Simulation summary

| Compound | Space group | Method | Remark | Result | lab value |
|---|---|---|---|---|---|
| Rb2NaAgTe2 | Pccm | PBE | - | density 4.30 g/cm³; cohesive energy 2.47 eV/atom | - |
| BaPd$_{2}$SbF | P4/nmm | r²SCAN+rVV10 | - | net magnetic moment 0.00 μB/atom | - |
| PdHg | P2$_{1}$3 | r2SCAN | - | formation energy -0.15 eV/atom | PdHg (P4/mmm): formation enthalpy = -11.3 kcal/mol |
| Ca$_{2}$HgPb | Fm-3m | PBE | - | volume 29.2 Å³/atom | - |
| CoNi$_{2}$Al$_{4}$ | P4/mmm | r2SCAN | the magnetic order is undecided | net magnetic moment 0.20 μB/atom | - |
| Po$_{2}$S | R3m | HSE06 | - | calculated least direct gap 1.28 eV | - |
| HoVO4 | I41/amd | HSE06 | 4f levels left out | calculated least direct gap 4.48 eV | band gap = 3.79 eV (optical absorption) |
| SrGa$_{2}$Se$_{4}$ | I422 | r²SCAN+rVV10 | - | formation energy -1.22 eV/atom | - |
| Bi2WO6 | Aea2 | r2SCAN | - | volume 13.9 Å³/atom | Bi2WO6 (Pca21): volume = 13.55 Å³/atom (diffraction) |
| NbSCl | P2$_{1}$/m | r2SCAN | - | net magnetic moment 0.00 μB/atom | - |
| LiBeTaO$_{4}$ | I-4 | PBE | - | net magnetic moment 0.00 μB/atom | - |
| K$_{5}$TlO$_{4}$ | Pmmn | r2SCAN | - | density 3.56 g/cm³; energy above competing phases 14 meV/atom; cohesive energy 3.01 eV/atom | - |